First-principles data

1. LaAg3Al (space group I4mm): HSEsol calculated bandgap 0.0 eV
2. hcp Co (space group P63/mmc), (0001) surface, 6.0 Å film: HSE calculated bandgap 0.0 eV; vs experiment: bulk Co (P63/mmc): band gap = 0 eV (a metal, no gap)
3. Ag2HgSiSe3Te (space group Cm), (010) surface plane, thickness t = 8.3 Å: HISS+SOC calculated bandgap 2.4 eV
4. RbGeSbBr6 (space group P312): PBEsol+D3(BJ) calculated bandgap 2.6 eV
5. Ti3V2C5 (space group C2/m), (010) surface plane, thickness t = 4.2 Å: HSE calculated bandgap 0.0 eV
6. Bi2S2Te (space group R3m): GW (G0W0@r2SCAN) calculated bandgap 1.2 eV
7. Ba2InO3Br (space group P4/nmm): HSE calculated bandgap 3.3 eV
8. RbNa2AsCl6 (space group R-3): HSE calculated bandgap 4.6 eV
9. LaY3Cu4S4Te4 (space group P1): HSE calculated bandgap 1.2 eV
10. alpha-cristobalite germania (space group P41212), (100) surface plane, thickness t = 10.0 Å: TM calculated bandgap 3.5 eV; vs experiment: bulk GeO2 (rutile, P42/mnm): band gap = 4.68 eV (10 K, optical absorption)
11. TaNi3 (space group R-3m), (0001) surface plane, thickness t = 6.4 Å: SCAN+rVV10 calculated bandgap 0.0 eV
12. W4C3 (space group R-3m), (11-20) surface plane, thickness t = 6.0 Å: r²SCAN calculated bandgap 0.0 eV
13. MgYAu4Zn2, (11-20) film, about 9 Å thick, with Ag for the outermost Au: HSE calculated bandgap 0.0 eV
14. CaNbIr2Al (space group I-4m2): GGA-PBEsol calculated bandgap 0.0 eV
15. BaCa2Mg2In2 (space group R-3m), (11-20) surface plane, thickness t = 12.7 Å: r²SCAN calculated bandgap 0.0 eV
16. La3Bi2S (space group P-3m1): SCAN+rVV10 calculated bandgap 0.0 eV
17. MgNiSi (space group Pnma): HSEsol calculated bandgap 0.0 eV
18. Hf2NiCu3Ga2 (space group P3m1), (11-20) surface plane, thickness t = 6.2 Å: HSEsol calculated bandgap 0.0 eV
19. RbSnCl3 (rubidium tin trichloride) (space group Amm2), (010) surface plane, thickness t = 11.4 Å: HISS (remark: doubtful: the cells may differ in a second way, such as a distortion that only some of them made, so their differences needn't come from the stated change) calculated bandgap 3.4 eV
20. Pt6Cu5Al (space group Cmmm), (010) surface plane, thickness t = 17.6 Å: HSE calculated bandgap 0.0 eV
21. CrTaC2 (space group P4/mmm), (110) surface plane, thickness t = 4.3 Å: HISS calculated bandgap 0.0 eV
22. SrPdCuAsSb (space group P4/nmm), (100) surface plane, thickness t = 4.5 Å: r²SCAN calculated bandgap 0.0 eV
23. ScRhSi3 (space group Cmmm): HSE12s calculated bandgap 0.0 eV
24. TiZr3Pd2 (space group P4mm): HISS calculated bandgap 0.0 eV
25. BaInGa2Ge (space group C2): HISS+SOC calculated bandgap 0.0 eV
26. BaSiF6 (space group Fm-3m), (110) surface, 12.1 Å film: r²SCAN calculated bandgap 6.1 eV
27. VTe5 (space group Cmcm): HSE06+D3(BJ) calculated bandgap 0.0 eV
28. IrPdSi2 (space group P21/m), (001) surface plane, thickness t = 12.1 Å: GGA-PBEsol calculated bandgap 0.0 eV
29. Sr3Bi2 (space group P-3m1), (11-20) surface, 11.2 Å film: HSE calculated bandgap 0.6 eV
30. Mn2NiAs (space group F-43m): r²SCAN calculated bandgap 0.0 eV
31. In2GaAsSb2 (space group I-4m2), (100) surface plane, thickness t = 11.0 Å: HISS+SOC calculated bandgap 1.1 eV
32. MgZnO2 (space group Pmmn): HSE calculated bandgap 4.1 eV; vs experiment: MgZnO2 (alloy, P63mc): band gap = 4.5 eV (film)